First-principles data

- FeAlB (space group Pmma): r2SCAN meta-GGA bulk modulus 189 GPa
- LiH (space group Fm-3m): SCAN bulk modulus 36 GPa [expt.: bulk modulus = 31.4 GPa (polycrystal, 298 K, 7Li isotope, adiabatic, ultrasound)]
- Li2O (space group Fm-3m): MS2 bulk modulus 89 GPa [expt.: bulk modulus = 75 GPa (antifluorite (alpha), powder XRD under pressure)]
- bcc rubidium, structure from r2SCAN relaxation: RPA bulk modulus 3 GPa [expt.: bulk modulus = 2.6 GPa (cubic, 298 K)]
- α-germanium telluride: LAK bulk modulus 22 GPa [expt.: bulk modulus = 35 GPa (synchrotron powder XRD in a diamond anvil cell)]
- gray arsenic: r2SCAN, Reuss's bound, as under hydrostatic pressure (remark: it relaxed far from the starting structure) bulk modulus 8 GPa [expt.: bulk modulus = 63.1 GPa (298 K)]
- Ta₆W₅Mn (space group Immm, orthorhombic): r2SCAN meta-GGA bulk modulus 202 GPa
- B2 YMg (space group Pm-3m): vdW-DF-cx bulk modulus 41 GPa [expt.: bulk modulus = 42 GPa (Voigt average from measured stiffnesses)]
- paraelectric antimony sulfoiodide: vdW-DF-cx, Reuss's bound, as under hydrostatic pressure bulk modulus 21 GPa
- LaAuSb₂ (space group P4/nmm, tetragonal): PBEsol, Reuss's bound at 300 K, on the crystal relaxed again in that bulk modulus 70 GPa
- Ti3NbIn2N2 (space group P3m1): r2SCAN meta-GGA bulk modulus 158 GPa
- HfRuRhSn (space group I4̄m2, tetragonal): r2SCAN meta-GGA bulk modulus 206 GPa
- Sc₂FeAl (space group P4/mmm, tetragonal): r2SCAN meta-GGA bulk modulus 76 GPa
- bcc sodium: revTPSS bulk modulus 8 GPa [expt.: bulk modulus = 6.8 GPa (isothermal)]
- La₄IrAsTe₂ (space group P2/m, monoclinic): r2SCAN+rVV10 bulk modulus 62 GPa
- Cr₅Si (space group Cmmm, orthorhombic): r2SCAN meta-GGA bulk modulus 109 GPa